Measurements on CuO4W (P-1) at ambient pressure find a volume of 11.02 Å³/atom (diffraction). When triclinic CuO4W (P = 1.5 GPa) is calculated with PET-OMat-S (machine-learned potential), the volume is 11.5 Å³/atom.
When CLu6N2 [C2/m, #12] is calculated with DFT (PBEsol), the volume is 18.6 Å³/atom.
When NNiSSc [P4/mmm, #123] is calculated with DFT-LDA, the volume is 12.2 Å³/atom.
We ran SevenNet-0 (machine-learned potential) on Co2Ge3Hf3Mo [Amm2, #38] and found that its volume is 16.0 Å³/atom.
When Al2Ga4PSb5 [R3, #146] is calculated with r2SCAN meta-GGA, the volume is 27.5 Å³/atom.
When PdNi2Co2In [P3m1] is calculated with DFT (PBEsol), the volume is 12.7 Å³/atom.
We ran r²SCAN+D3(BJ) on C4H10Se [P2_1, #4] (P = 2 GPa) and found that its volume is 8.1 Å³/atom.
When HgSSe5Zn5 [R3, #146] is calculated with DFT (PBEsol), the volume is 22.7 Å³/atom.